Calculated properties

When TeO3 (R-3c) is measured, the volume is 11.35 Å³/atom (diffraction). At the PET-MAD-S 1.6 (machine-learned potential) level, beta-TeO₃ shows a volume per atom of 11.6 Å³ per atom.

According to DFT-HSE06, cubic MnFeGa₂ (Fm-3m) (using the MnFeAl₂ cell parameters) has a lowest zone-centre optic mode frequency (negative when imaginary) of 151.8 cm⁻¹.